K3BAs2 (C2/c) was studied in r2SCAN, where its high-frequency dielectric constant ε_∞ (r2SCAN) equals 4.45.

Ca3SbN (Pm-3m, no. 221) was studied in r2SCAN, where its high-frequency dielectric constant ε_∞ (r2SCAN) equals 8.63.

Within r2SCAN, ordered Zr0.5Ti0.5Se2 (P2/c, no. 13) is found to have a high-frequency dielectric constant ε_∞ (r2SCAN) of 15.71.

Within r2SCAN, orthorhombic GeS2 (Fdd2, no. 43) is found to have a high-frequency dielectric constant ε_∞ (r2SCAN) of 4.84.

Within r2SCAN, Cd4N2Te (R3, no. 146) is found to have a high-frequency dielectric constant ε_∞ (r2SCAN) of 6.43.

SnPO3F (Cc, no. 9) was studied in r2SCAN, where its high-frequency dielectric constant ε_∞ (r2SCAN) equals 2.72.

NaSrP (P-62m) was studied in r2SCAN, where its high-frequency dielectric constant ε_∞ (r2SCAN) equals 6.72.

KBaNbO4 (Pnma, no. 62) was studied in r2SCAN, where its high-frequency dielectric constant ε_∞ (r2SCAN) equals 3.07.

Within r2SCAN, Pb2InSbO6 (R3) is found to have a high-frequency dielectric constant ε_∞ (r2SCAN) of 5.38.

(BrCl)2(BrF3) (P1, no. 1) was studied in r2SCAN, where its high-frequency dielectric constant ε_∞ (r2SCAN) equals 3.65.

CaSnN2 (R-3m, no. 166) was studied in r2SCAN, where its high-frequency dielectric constant ε_∞ (r2SCAN) equals 6.68.

Within r2SCAN, Sr2HfSnO6 (P2_1/m, no. 11) is found to have a high-frequency dielectric constant ε_∞ (r2SCAN) of 3.97.

Within r2SCAN, CsSCN (Pnma, no. 62) is found to have a high-frequency dielectric constant ε_∞ (r2SCAN) of 2.80.

Within r2SCAN, ThGeO4 (I41/a) is found to have a high-frequency dielectric constant ε_∞ (r2SCAN) of 4.11.

NaLiS (P6_3/mmc, no. 194) was studied in r2SCAN, where its high-frequency dielectric constant ε_∞ (r2SCAN) equals 3.68.

chalcopyrite MgSiP2 (I-42d, no. 122) was studied in r2SCAN, where its high-frequency dielectric constant ε_∞ (r2SCAN) equals 7.72. Measurements on it find an electronic permittivity of 7.622 (single crystal, along c, ellipsometry).